Calculated properties

Q: What does PET-OMat-S (machine-learned potential) give for TaW2VP4 (No. 187)?
A: The Hill shear modulus is 134.8 GPa, the Hill Young's modulus EH is 331.0 GPa, the single-crystal elastic constant C11 is 314.4 GPa, the single-crystal elastic constant C12 is 107.4 GPa, the single-crystal elastic constant C13 is 142.5 GPa and the single-crystal elastic constant C33 is 447.2 GPa.

Q: What does GW (G0W0@r²SCAN) give for Ba2TeO (P4/mmm)?
A: The theoretical VBM–CBM gap is 1.7 eV.
When Ba2TeO (P4/nmm) is measured, the optical gap is 2.93 eV (for light polarised perpendicular to c, at an unstated temperature, by optical absorption, on a thin flake of a single crystal).

Task: estimate the LDA result for Cu4Ag4Ge (No. 139) (remark: doubtful).
Answer: density of states within about 0.2 eV of the Fermi energy 0.261 states/eV per atom

Task: estimate the optB88-vdW result for ZrTaRu2 (No. 123).
Answer: density of states within about 0.2 eV of the Fermi energy 0.875 states/eV per atom and average band velocity magnitude at EF 3.231 10⁵ m/s

Q: What does HSE06 give for GeSi2 (No. 141)?
A: The theoretical VBM–CBM gap is 1.1 eV.

Task: estimate the HSE06 result for BaGa2SiSe6 (No. 1).
Answer: theoretical VBM–CBM gap 3.2 eV
As measured, BaGa2SiSe6 (alloy, R3) has a band gap of 2.88 eV.

Task: estimate the SG4 result for TaRuCo (No. 194).
Answer: lowest zone-center optical phonon frequency (negative if imaginary) 89.62 1/cm

Q: What does MACE-MPA-0 (machine-learned potential) give for MgPb2SnSe2S2 (No. 10)?
A: The E_form is -0.7 eV atom⁻¹.

Task: estimate the SCAN+rVV10 result for ordered Sn0.5Si0.5P (No. 122).
Answer: theoretical VBM–CBM gap 0.0 eV

Task: estimate the AM05 result for Ti3Fe2Ni (No. 123).
Answer: density of states within about 0.4 eV of the Fermi energy 0.901 states/eV per atom

Task: estimate the PBEsol result for ordered Mg0.5Cd0.5Se (No. 122).
Answer: bulk modulus K 50 GPa

Q: What does LAK give for NbAu2 (P6/mmm)?
A: The atomic volume is 18 Å³ per atom.
When it is measured, the volume is 16.89 Å³/atom (diffraction).

Q: What does r2SCAN give for Hf2SnN (No. 194) (same cell size and shape as Ti2SnN)?
A: The electrical resistivity at 300 K is 11 uOhm cm.

Q: What does PBEsol give for KNa2Au3P2 (No. 166)?
A: The single-crystal elastic constant C33 is 70.51 GPa, the single-crystal elastic constant C44 is 16.44 GPa, the isotropic Poisson ratio (VRH) is 0.327, the speed of sound (longitudinal, polycrystalline) is 2.839 km/s, the isotropic aggregate VS is 1.440 km/s and the elastic Debye temperature θD is 169.6 K.

Task: estimate the HSE12s result for PdAuZn (No. 107) (remark: doubtful: it relaxed to a cell whose proportions differ from the given one's by over 8%).
Answer: bulk modulus K 136 GPa

Q: What does PET-OMAD-S (machine-learned potential) give for MgZn4O5 (I4/mmm)?
A: The directionally averaged lattice thermal conductivity κL at 300 K is 6.590 W/(m·K), the κph(300 K) perpendicular to the c axis is 7.312 W/(m·K) and the isotopically pure lattice thermal conductivity κ_pure at 300 K, averaged over x, y and z is 6.653 W/(m·K).

Q: What does evGW0@r²SCAN give for Li2Cu2TiS4 (No. 121)?
A: The theoretical lowest direct bandgap is 3.452 eV.

Q: What does HISS give for ordered Nb2In0.5Al0.5C (No. 187)?
A: The theoretical VBM–CBM gap is 0.0 eV.

Q: What does PBEsol give for ordered Cd0.4Hg0.4Zn0.2Te (No. 44)?
A: The Hill shear modulus is 15.41 GPa, the Hill Young's modulus EH is 41.30 GPa, the isotropic Poisson ratio (VRH) is 0.340, the speed of sound (longitudinal, polycrystalline) is 3.083 km/s, the isotropic aggregate VS is 1.517 km/s and the elastic Debye temperature θD is 158.2 K.

Q: What does PBEsol give for titanium monoselenide (No. 123)?
A: The density of states within about 0.4 eV of the Fermi energy is 0.750 states/eV per atom, the Hill shear modulus is 105.9 GPa, the Hill Young's modulus EH is 250.7 GPa, the maximum zone-centre phonon frequency ω_max of the modelled cell is 225.9 1/cm, the isotropic Poisson ratio (VRH) is 0.184 and the speed of sound (longitudinal, polycrystalline) is 6.392 km/s.

Q: What does r2SCAN give for zinc molybdate (No. 88) (pressurized to 4 GPa)?
A: The atomic volume is 11 Å³ per atom.
In the lab, ZnMoO4 (P-1) at ambient pressure shows a volume of 14.27 Å³/atom (diffraction).

Q: What does SevenNet-0 (machine-learned potential) give for orthorhombic lanthanum tantalate (uniaxially strained by +1% along [010])?
A: The energy relative to the unstrained structure is 0.405 meV/atom and the σ_uniaxial (tensile > 0) is 0.916 GPa.

Q: What does PET-MAD-S 1.6 (machine-learned potential) give for Sr3GeN3 (No. 148)?
A: The single-crystal elastic constant C44 is 44.16 GPa, the isotropic Poisson ratio (VRH) is 0.259, the speed of sound (longitudinal, polycrystalline) is 5.059 km/s, the isotropic aggregate VS is 2.884 km/s and the elastic Debye temperature θD is 358.4 K.

Task: estimate the SCAN+rVV10 result for Ca2Os2Ge2C (No. 12).
Answer: density of states within about 0.4 eV of the Fermi energy 0.331 states/eV per atom

Q: What does LDA give for Sc2MnRu2Sn (No. 164) (remark: doubtful: it includes the strain energy of another functional's geometry)?
A: The E_form is -0.3 eV atom⁻¹.

Task: estimate the SevenNet-l3i5 (machine-learned potential) result for Mg2GaSi (No. 38) (uniaxially strained by -2.25% along [100]).
Answer: atomic volume 19 Å³ per atom

Task: estimate the PBEsol result for VNbMoP3 (No. 146) (+0.8% (0001) biaxial strain).
Answer: lowest zone-center optical phonon frequency (negative if imaginary) 200.2 1/cm

Q: What does PBEsol give for LiNi3 (No. 221)?
A: The atomic volume is 10 Å³ per atom.

Task: estimate the r²SCAN+D3(BJ) result for ordered Ga0.6Al0.4P0.6Sb0.4 (No. 44).
Answer: lowest zone-center optical phonon frequency (negative if imaginary) 54.07 1/cm

Q: What does SevenNet-l3i5 (machine-learned potential) give for ordered LiAl0.5Ga0.5I4 (No. 5) (uniaxially strained by -0.75% along [001])?
A: The atomic volume is 44 Å³ per atom.

Task: estimate the PET-OMat-S (machine-learned potential) result for Y3PdGa2 (No. 123).
Answer: Hill shear modulus 26.86 GPa, Hill Young's modulus EH 71.36 GPa, single-crystal elastic constant C11 97.15 GPa, single-crystal elastic constant C12 57.55 GPa, single-crystal elastic constant C13 61.24 GPa and single-crystal elastic constant C33 75.13 GPa

Task: estimate the LDA result for Hf2Ta3VC4 (No. 5) (remark: doubtful: it includes the strain energy of another functional's geometry).
Answer: E_form -0.7 eV atom⁻¹